Task: estimate the r²SCAN result for LaGa3O6 (space group Pna21).
Answer: volume 12.0 Å³ per atom

Q: What does r²SCAN give for Ti3NaN4 (space group R-3m, no. 166)?
A: The volume is 10.3 Å³ per atom.

Task: estimate the r²SCAN result for TiZr3B8 (space group P6/mmm, no. 191).
Answer: volume 9.8 Å³ per atom

Task: estimate the r²SCAN result for Ca2CuIn (space group Cmcm).
Answer: volume 26.7 Å³ per atom

Q: What does r²SCAN give for TlCa3N3 (space group P4/mmm)?
A: The volume is 17.0 Å³ per atom.

Q: What does r2SCAN+rVV10 give for Ta3Bi5 (space group Pmma)?
A: The volume is 28.6 Å³ per atom.

Q: What does r²SCAN give for MgBe2As2 (space group P-3m1)?
A: The volume is 15.9 Å³ per atom.

Task: estimate the r²SCAN result for MoV2Sr3Ge3 (space group Pmmn, no. 59).
Answer: volume 23.9 Å³ per atom

Q: What does r²SCAN give for InBiO3 (space group C2/c, no. 15)?
A: The volume is 14.7 Å³ per atom.
In the lab, InBiO3 (Pna21) shows a volume of 13.99 Å³/atom (diffraction).

Q: What does revTPSS give for AlFe8TaHf2 (space group P-4m2, no. 115)?
A: The volume is 13.0 Å³ per atom.

Task: estimate the r2SCAN+rVV10 result for InZn2AgTe4 (space group I-4, no. 82).
Answer: volume 30.6 Å³ per atom

Q: What does r2SCAN+rVV10 give for Mg3Sb2As4 (space group I4122, no. 98)?
A: The volume is 26.2 Å³ per atom.

Q: What does r2SCAN+rVV10 give for Sn2BeN2 (space group P212121, no. 19)?
A: The volume is 15.4 Å³ per atom.

Task: estimate the r2SCAN+rVV10 result for BiP2O6F (space group P-1, no. 2).
Answer: volume 14.6 Å³ per atom

Task: estimate the r2SCAN+U+rVV10 result for Cu8Ca3O11 (space group P2/m, no. 10).
Answer: volume 11.8 Å³ per atom

Q: What does r²SCAN give for Al3O5 (space group P-1, no. 2)?
A: The volume is 9.6 Å³ per atom.

Q: What does r2SCAN+rVV10 give for PtScGe2As5 (space group P-1, no. 2)?
A: The volume is 21.5 Å³ per atom.

Task: estimate the r2SCAN+rVV10 result for ZnAlSnSb3 (space group P3m1).
Answer: volume 30.4 Å³ per atom

Task: estimate the r2SCAN+rVV10 result for TeI2 (space group I41/amd, no. 141).
Answer: volume 44.2 Å³ per atom

Task: estimate the r²SCAN result for AlMgGeN3 (space group P21, no. 4).
Answer: volume 11.3 Å³ per atom

Task: estimate the r²SCAN result for NdRh2Ge2 (space group I4/mmm).
Answer: volume 18.1 Å³ per atom
Experimentally, it has a volume of 17.87 Å³/atom (diffraction).

Task: estimate the r2SCAN+rVV10 result for ZrRhCoTe6 (space group P21/m, no. 11).
Answer: volume 25.4 Å³ per atom

Q: What does r²SCAN give for TiGa2ZnO6 (space group R-3m, no. 166)?
A: The volume is 11.9 Å³ per atom.

Q: What does r²SCAN give for Nb2RuO6 (space group P42/mnm, no. 136)?
A: The volume is 11.5 Å³ per atom.

Q: What does r²SCAN give for CaCr2S4 (space group Pnma)?
A: The volume is 17.9 Å³ per atom.

Q: What does r²SCAN give for P3N5 (space group P21/c)?
A: The volume is 11.3 Å³ per atom.
When P3N5 (Imm2) is measured, the volume is 9.25 Å³/atom (diffraction).

Q: What does r²SCAN give for UCa2O5 (space group P21/c, no. 14)?
A: The volume is 14.6 Å³ per atom.

Task: estimate the r2SCAN+rVV10 result for Cr2IrSe5 (space group Pm).
Answer: volume 20.0 Å³ per atom

Task: estimate the r2SCAN+U result for MoAlLi2O4 (space group R-3m, no. 166).
Answer: volume 8.5 Å³ per atom

Task: estimate the r²SCAN result for Ga2Ni2Cr (space group Cmcm, no. 63).
Answer: volume 12.3 Å³ per atom

Task: estimate the r²SCAN result for Co4Nb5Ge (space group C2/m, no. 12).
Answer: volume 15.0 Å³ per atom

Task: estimate the r²SCAN result for AgRu2Ge (space group P1, no. 1).
Answer: volume 15.0 Å³ per atom